ZrBi (space group P2₁3, no. 198) | r2SCAN | DOS(EF) (with SOC) 0.46 per eV per atom
Ti₂Rh₂Zn₃ (space group C2/m, no. 12) | r2SCAN | imaginary part of the interband dielectric function at 3 eV 15 | imaginary part of the interband dielectric function at 5 eV 12
NaCl-type LuBi | HSE06 | computed energy gap 0.00 eV; vs experimental value: band gap 0 eV (metallic, no gap)
LaZn₂In₂ (space group I4/mmm, no. 139) | r2SCAN | bare plasma frequency ωpl 4.56 eV | rms band velocity at the Fermi level 7.82 ×10⁵ m/s | resistivity–mean free path product (ρλ) 20.2 ×10⁻¹⁶ Ω m² | smallest intraband plasma frequency 3.51 eV | largest principal plasma frequency 5.00 eV | ρλ along the most favorable axis 17.6 ×10⁻¹⁶ Ω m²
Lu6MoSb2 (space group P-62m) | r²SCAN+rVV10 | modulus of elasticity in shear 43.9 GPa | Young's modulus of elasticity 110 GPa | Poisson's ratio ν 0.25 | density 10.1 g/cm^3 | B 71.5 GPa | universal anisotropy index A^U 0.35
Hf₄Rh₃Zn (space group I4/mmm, no. 139) | r2SCAN | shortest Hf–Rh bond length 2.69 Å | shortest Hf–Zn bond length 2.84 Å
RbK3Ru2O8 (space group P-3m1) | r2SCAN | Vzz at the Rb nucleus -8.67 ×10²¹ V/m² | ηQ(Rb) 0.00 | modulus of the rubidium nuclear quadrupole coupling e²Qq/h 28.0 MHz | highest nuclear quadrupole resonance frequency of rubidium 14.0 MHz | Vzz at the Ru nucleus 0.72 ×10²¹ V/m² | ηQ(Ru) 0.06
La2AgGa7 (space group P4mm) | r2SCAN | average partial charge on lanthanum by Bader partitioning 1.50 e | average partial charge on silver by Bader partitioning -0.78 e | average partial charge on gallium by Bader partitioning -0.32 e